Crystal	Symmetry	Case	Method	Remark	Result	lab value
anatase (TiO2)	-	-	DD-r2SCANH	-	computed energy gap 3.94 eV	band gap = 3.2 eV (anatase, bulk)
C6 Si3 Ta2 Ti1	P3m1, trigonal	-	TM	-	near-Fermi-level density of states (DOS, window half-width ≈ 0.4 eV) 0.306 states/eV per atom	-
Pb3 Se2 Sn1 Te2	R3m, rhombohedral	-	rev-vdW-DF2	doubtful: it includes the strain energy of another functional's geometry	E_form -0.49 eV/atom	-
Sn1 Ta1 V1	Imma, orthorhombic	-	PBEsol	without LO-TO splitting	top zone-centre optical mode 390 cm^-1	-
Mg2 O4 Si1	Fd-3m, cubic	-1.2% biaxial strain in the (001) plane	optPBE-vdW	-	computed energy gap 5.11 eV	unstrained Mg2 O4 Si1 (forsterite, Pnma): band gap = 8.4 eV (single crystal)
L12 TiPt3	Pm-3m	-	optB88-vdW	-	near-Fermi-level density of states (DOS, window half-width ≈ 0.2 eV) 0.479 states/eV per atom; avg. Fermi velocity v_F 2.396 10⁵ m/s	-
Cu2SnSTe2	Cmc21	-	PBEsol	-	near-Fermi-level density of states (DOS, window half-width ≈ 0.4 eV) 0.333 states/eV per atom; maximum zone-centre vibrational frequency of the computational cell 295.8 cm^-1	-
CH5NO2	Pc, monoclinic	at 3 GPa	r2SCAN+D3(BJ)	-	min. optical phonon freq. at Γ (imag. as negative) 53.46 cm^-1	-
F6 Ni1 Sn1	R-3, rhombohedral	-1% uniaxial strain along [0001]	LDA	-	volume per atom 11.7 A^3/atom	unstrained F6 Ni1 Sn1 (R-3): volume = 13.18 Å³/atom (diffraction)
Hf1 Mg1 O5 Si1	Cc, monoclinic	-	HSE06	-	computed minimum direct band gap 6.302 eV	-
Al1 Sc1 Zr2	P4/mmm, tetragonal	-	LDA	-	E_form -0.22 eV/atom	-
Au1 Ni1 Ti2	P4mm, tetragonal	-	r2SCAN-L	-	near-Fermi-level density of states (DOS, window half-width ≈ 0.2 eV) 0.722 states/eV per atom; avg. Fermi velocity v_F 2.960 10⁵ m/s	-